| compound | symmetry | system | method | average volume per atom [Å³ per atom] | expt. |
|---|---|---|---|---|---|
| Ti$_2$W$_7$ | P$\bar{3}$m1 | - | EAM (force field) | 16.3 | - |
| Hg$_3$ZnSe$_4$ | R3m | - | SevenNet-0 (machine-learned potential) | 29.0 | - |
| CdMg$_2$Zn$_2$Se$_5$ | R3m | - | DFT (r2SCAN) | 25.3 | - |
| Ca3MgO4 | Cmmm | -0.8% uniaxial strain along [001] | rigid-ion Morse (force field) | 12.6 | - |
| Sr5CaAg4Hg2 | C2/m | - | PET-OMat-S (machine-learned potential) | 30.4 | - |
| BaSr$_2$CaO$_4$ | P4/mmm | - | DFT (r2SCAN) | 17.6 | - |
| Hf$_2$CN$_4$ | P$\bar{3}$m1 | -2% axial strain in the [0001] direction | PET-OMat-S (machine-learned potential) | 12.3 | - |
| MoSi$_4$C$_5$ | P3m1 | - | hybrid DFT (HSE06) | 10.8 | - |
| Ga$_2$Sb$_2$S$_3$Te$_3$ | R$\bar{3}$m | - | HSE06+D3(BJ) | 23.3 | - |
| AgAu$_5$Cd$_2$ | I4/mmm | - | PET-MAD-S 1.6 (machine-learned potential) | 18.1 | - |
| Ga$_2$ZnGeN$_4$ | I$\bar{4}$ | - | DFT (r2SCAN) | 11.3 | - |
| WMo$_2$S$_2$Se$_4$ | Cm | +2.4% axial strain in the [010] direction | optB88-vdW | 20.6 | - |
| SnGeO$_2$ | P4/nmm | - | r²SCAN+rVV10 | 15.4 | - |
| Na$_5$AuO$_2$Te | P4/mmm | - | DFT (r2SCAN) | 21.2 | - |
| FePtNi$_2$ | P4/mmm | - | EAM (force field) | 11.6 | - |
| SnIn2GeN4 | I-42m | - | DFT-PBEsol | 15.0 | - |
| Sc$_4$La$_3$GaO$_{12}$ | P$\bar{1}$ | - | DFT (r2SCAN) | 13.7 | - |
| SrLi$_2$SiSSe$_3$ | Cm | - | DFT (r2SCAN) | 22.9 | - |
| KAuTe | F$\bar{4}$3m | - | HSEsol | 28.3 | KAuTe (P63/mmc): volume = 30.36 Å³/atom (diffraction) |
| NaRbSe | P4/nmm | - | DFT (r2SCAN) | 34.0 | - |
| strontium monoxide | P6$_3$/mmc | - | PET-OMat-S (machine-learned potential) | 17.4 | SrO (Fm-3m): volume = 17.18 Å³/atom (diffraction) |
| BaCuF$_4$ | P4/mbm | - | hybrid DFT (HSE06) | 16.5 | BaCuF4 (Cmc21): volume = 14.46 Å³/atom (diffraction) |
| SnSi7 | P-4m2 | -0.5% biaxial strain in the (001) plane | DFT-PBEsol | 21.4 | - |
| SrSn$_4$Se$_5$ | Immm | - | PET-OMAD-S (machine-learned potential) | 27.2 | - |